DFT results

Mg3Zn11O14 in P3, trigonal
functional: r2SCAN+rVV10
energy of formation: -1.9 eV/atom

Al3UMo4O20 in P-1, triclinic
functional: r2SCAN meta-GGA
energy of formation: -2.4 eV/atom

CuBe2GaS4 in I-4, tetragonal
functional: HSE06 hybrid DFT
energy of formation: -0.9 eV/atom

GeI2 in P63/m, hexagonal
functional: r2SCAN+rVV10
energy of formation: -0.2 eV/atom
lab value: GeI2 (P-3m1): formation enthalpy -77.83 kJ/mol (powder, 298 K, solution calorimetry)

TiVSe4 in P2/m, monoclinic
functional: r2SCAN+rVV10
energy of formation: -1.1 eV/atom

MgZnSi2N4 in P21, monoclinic
functional: HSE06 hybrid DFT
energy of formation: -1.1 eV/atom

Mg18GeSe13S6 in R-3, rhombohedral
functional: r2SCAN+rVV10
energy of formation: -1.5 eV/atom

Dy3NiPd in C2/m
functional: r2SCAN meta-GGA
energy of formation: -0.6 eV/atom

W4BeB4 in Amm2
functional: r2SCAN meta-GGA
energy of formation: -0.4 eV/atom

Cs2CaCl4 in Pnma
functional: r2SCAN meta-GGA
energy of formation: -2.4 eV/atom

LaPaSe2 in R-3m
functional: r2SCAN meta-GGA
energy of formation: -1.8 eV/atom

Zr3NbP8 in Pm
functional: r2SCAN meta-GGA
energy of formation: -1.0 eV/atom

Zn15PdTe15 in Pmn21, orthorhombic
functional: r2SCANh
energy of formation: -0.6 eV/atom

V3WRe3Os2Al in I4/mmm, tetragonal
functional: r2SCAN meta-GGA
energy of formation: -0.4 eV/atom

LaSn2Se2I3 in Cmcm, orthorhombic
functional: r2SCAN meta-GGA
energy of formation: -1.1 eV/atom

Sr2P7Br in P213, cubic
functional: r2SCAN meta-GGA
energy of formation: -0.9 eV/atom